We ran HSE06 on Co2BaGe2 (I4/mmm) and found that its calculated band gap E_g is 0.0 eV. When ordered TiMnCoSn0.5Ge0.5 (P-4m2) is calculated with HSE06, the calculated band gap E_g is 1.1 eV. We ran HSE06 on the (10-10) surface of Zn3Co2Hf3 (P-62m) (5.8-Å-thick slab) and found that its calculated band gap E_g is 0.0 eV. When the (10-10) surface of Al2Ga3Y (P-3m1) (3.9-Å-thick slab) is calculated with PBEsol, the calculated band gap E_g is 0.0 eV. When an ultrathin sheet of ordered ReS0.5Se0.5Te (P-1) (1 monolayer) is calculated with LDA, the calculated band gap E_g is 1.0 eV. We ran HISS+SOC on the (11-20) surface of AuCa2O2Br (R-3m) (5.7-Å-thick slab) and found that its calculated band gap E_g is 3.6 eV. Experimentally, bulk Bi2Te2Se (kawazulite, rhombohedral tetradymite-type, R-3m) has a band gap of 0.3 eV (single crystal, 295 K, infrared reflectance with Kramers-Kronig analysis). When the (010) surface of Bi2Te2Se (P2_1/m) (8.7-Å-thick slab) is calculated with HSE12s (remark: doubtful: the cells may differ in a second way, such as a distortion that only some of them made, so their differences needn't come from the stated change), the calculated band gap E_g is 1.1 eV. When a (11-20) slab of SrGeF (slab thickness of about 8 Å, indexed in the ordered cell, Ge atoms nearest the surface replaced with Si) is calculated with HSE06 (remark: doubtful), the calculated band gap E_g is 0.7 eV. When PtPd3Te6 (Cm) is calculated with PBEsol, the calculated band gap E_g is 0.0 eV. We ran HISS+SOC on the (001) surface of AlBiO3 (Pcca) (14.7-Å-thick slab) and found that its calculated band gap E_g is 3.1 eV. We ran HSE06 on the (10-10) surface of InTiHfN (P-3m1) (8.2-Å-thick slab) and found that its calculated band gap E_g is 0.0 eV. When Sn3PtSr (Fmm2) is calculated with HSE06, the calculated band gap E_g is 0.0 eV. When CrMnSe4 (P2/m) is calculated with HISS, the calculated band gap E_g is 0.0 eV. When SnSSe (alloy, P-3m1) is measured, the band gap is 1.59 eV (nanostructure, diffuse reflectance). When an ultrathin sheet of SnSSe (C2/c) (1 monolayer) is calculated with HSE06+D3, the calculated band gap E_g is 1.9 eV. As measured, TaGaO4 (P2/c) has a band gap of 4.61 eV (powder, diffuse reflectance). When wolframite-type TaGaO4 is calculated with HSE06, the calculated band gap E_g is 5.1 eV. When ordered In0.5Ga0.5Te (P3m1) is calculated with HSE06+D3, the calculated band gap E_g is 1.0 eV. We ran rev-vdW-DF2 on the (010) surface of YSeO3F (P21/m) (3.5 Å film) and found that its calculated band gap E_g is 3.5 eV. When the (010) surface of ordered Ge2.5Si1.5C (Imm2) (7.3-Å-thick slab) is calculated with HSE06, the calculated band gap E_g is 0.0 eV. When Sn4AgSb5 (I4/mmm) is calculated with HSE06, the calculated band gap E_g is 0.0 eV. We ran HSE06 on the (100) surface of Ti2NbZn (I4/mmm) (7.9 Å film) and found that its calculated band gap E_g is 0.0 eV. When an ultrathin sheet of CdBr2 (R-3m) (thickness of 4 layers) is calculated with HSE12s, the calculated band gap E_g is 4.3 eV. When the (10-10) surface of VRbBr3 (P6_3/mmc) (19.0-Å-thick slab) is calculated with PBEsol, the calculated band gap E_g is 0.2 eV. We ran SOGGA on CaMg5La4 (P4/mmm) and found that its calculated band gap E_g is 0.0 eV. We ran r2SCAN on the (010) surface of ordered In1.5Al0.5NAs (Cm) (5.5-Å-thick slab) and found that its calculated band gap E_g is 0.8 eV. When the (110) surface of Hf2CrIn (P4/mmm) (6.9 Å film) is calculated with HSE06, the calculated band gap E_g is 0.0 eV. When Au4ZnCdSi2Se8 (Pm) is calculated with HSE06, the calculated band gap E_g is 1.7 eV. We ran r2SCAN on In4Cu2Au (P-1) and found that its calculated band gap E_g is 0.0 eV. When the (010) surface of Cu3Co (C2/m) (4.9-Å-thick slab) is calculated with HSE06, the calculated band gap E_g is 0.0 eV. When the (100) surface of Ga4Ti2Ca (I4/mmm) (3.4-Å-thick slab) is calculated with HSE06, the calculated band gap E_g is 0.0 eV. We ran r2SCAN on a (100) slab of Ag3Au2 (around 10 angstroms thick, outermost silver swapped out for zinc) and found that its calculated band gap E_g is 0.0 eV. When the (010) surface of black orthorhombic PbCsI3 (9.5-Å-thick slab) is calculated with LAK, the calculated band gap E_g is 3.2 eV. When the (101) surface of Nb4AlB (P4/mcc) (5.8 Å film) is calculated with HSE12, the calculated band gap E_g is 0.0 eV.